Calculated properties

InVO4 in Pnc2 by r2SCAN+D3(BJ)-ATM → E_f -2.24 eV per atom
L12 FePd3, P = 10 GPa by MS-PBEl → N(E) within ~0.2 eV of EF 0.694 states/eV per atom, avg. Fermi velocity vF 3.827 10⁵ m/s, spin polarization near the Fermi level -41.50 %, maximum local spin moment 3.399 Bohr magnetons; vs expt.: FePd3 (AuCu3 type, Pm-3m) at ambient pressure: ordered moment = 2.73 μB (for Fe, literature value, atomic order possibly incomplete)
Mo2SnN in R3m by HSE06 → calculated energy band gap 0.00 eV
ordered CaS0.5Se0.5 in R-3m, under uniaxial strain of +0.75% in the [0001] direction by PET-MAD-S 1.6 (machine-learned potential) → strain energy Es 0.329 meV/atom, longitudinal stress in uniaxial tension (+) or compression (−) 0.580 GPa
AuAg4Sn in C2/m by HSEsol → V/N 17.7 Å³/atom
Y2Cu3Ga in Cm by MACE-MPA-0 (machine-learned potential) (remark: without LO-TO splitting) → highest Γ-point phonon frequency 193 cm-1
Mg6GeO8 in Fm-3m by PBEsol → electron effective mass m* 0.35 m_0
half-Heusler ScPtSb in F-43m by r2SCAN → E_f -1.32 eV per atom
Li4GaBr5 in I4/m by r2SCAN → min. optical phonon freq. at Γ (imag. as negative) -49.13 cm-1
Mo in Im-3m, +0.8% biaxial strain in the (110) plane by HSE06 → calculated energy band gap 0.00 eV; vs expt.: unstrained Mo (Im-3m): band gap = 0 eV (a metal, no gap)
Gd3RbNa2S6 in C2/m by PBEsol → E_f -1.86 eV per atom
Cr3B4 in Immm by SevenNet-l3i5 (machine-learned potential) → V/N 8.0 Å³/atom; vs expt.: volume = 8.20 Å³/atom (diffraction)
SrNiCu2 in R3m by r2SCAN → N(E) within ~0.2 eV of EF 0.454 states/eV per atom, avg. Fermi velocity vF 5.500 10⁵ m/s
Rb2H2S in C2/c, at the lattice parameters of K2H2S by HSE06 → calculated direct band gap 4.710 eV
Li4CuNCl2 in Immm by HSE06 → min. optical phonon freq. at Γ (imag. as negative) 97.66 cm-1
GeO2 in Fm-3m by rigid-ion Morse (force field) → V/N 8.9 Å³/atom; vs expt.: GeO2 (P42/mnm): volume = 9.26 Å³/atom (diffraction)
Fe2Co in C2/m by LDA → magnetization M 2.24 μ_B/atom
KTlPb2Cl6 in R3, +2% biaxial strain parallel to (10-10) by PBEsol (remark: without LO-TO splitting) → highest Γ-point phonon frequency 231 cm-1
Al3BP4 in Amm2 by r2SCAN → min. optical phonon freq. at Γ (imag. as negative) 111.4 cm-1, direction-averaged lattice contribution to the thermal conductivity at room temperature 38.76 W/m-K, mean κ_lat of the monoisotopic crystal at room temperature 38.88 W/m-K
ZnB2GeO6 in R-3 by PBEsol → single-crystal elastic constant C33 228.6 GPa, single-crystal elastic constant C44 53.86 GPa, Poisson's ratio (Hill) 0.294, isotropic aggregate VP 7.727 km/s, aggregate shear-wave velocity VS 4.173 km/s, Debye temperature derived from elastic moduli 672.7 K
AlB2PAs2 in Imm2, at 5 GPa by PET-MAD-S 1.6 (machine-learned potential) → direction-averaged lattice contribution to the thermal conductivity at room temperature 115.7 W/m-K, mean κ_lat of the monoisotopic crystal at room temperature 116.7 W/m-K
EuLa2O4I in P4/mmm by r2SCAN → modulus of rigidity (Hill average) 30.60 GPa, polycrystalline Young's modulus (Hill) 78.20 GPa, single-crystal elastic constant C11 148.6 GPa, single-crystal elastic constant C12 52.99 GPa, single-crystal elastic constant C13 25.36 GPa, single-crystal elastic constant C33 69.92 GPa
TaTi3Mo4 in Pmm2, at the lattice parameters of TaW3Mo4 by r2SCAN → mean nearest-neighbour distance 2.598 Å, mean bond length between the Ti site and its 14 nearest neighbours 2.944 Å
Ag2InAlSe4 in I-4 by r2SCAN → a-axis length 6.078 Å, cell length c 11.40 Å, ρ_calc 5.313 g/cm³, mean nearest-neighbour distance 2.491 Å
ordered SnS0.5Se1.5 in P-3m1 by r2SCAN (remark: doubtful: it includes the strain energy of another functional's geometry) → E_f -0.44 eV per atom
AgAl3As2Se2 in P-4m2 by r2SCAN+D3(BJ)-ATM → harmonic mean of the directional hole effective masses 0.419 m_0
IrTeBr in P3m1 by LDA (remark: doubtful: it includes the strain energy of another functional's geometry) → E_f -0.28 eV per atom
KLuSe2 in P-3m1, +1% biaxial strain parallel to (10-10) by RS-DDH → calculated energy band gap 3.32 eV
ZrSi2-type HfSi2 by r2SCAN → longest Hf bond length in the first coordination shell 2.952 Å
ordered Ba0.5Sr0.5 in P-3m1 by WC → N(E) within ~0.2 eV of EF 1.490 states/eV per atom, avg. Fermi velocity vF 1.950 10⁵ m/s
Ga2SeTe2 in Imm2 by PBEsol → min. optical phonon freq. at Γ (imag. as negative) 44.53 cm-1
ordered BaS0.25Se0.75 in Pmmm by r2SCAN → a-axis length 4.658 Å, b 6.597 Å, cell length c 9.325 Å, ρ_calc 4.742 g/cm³, mean nearest-neighbour distance 3.275 Å, mean Ba–neighbor distance (6 nearest neighbors) 3.297 Å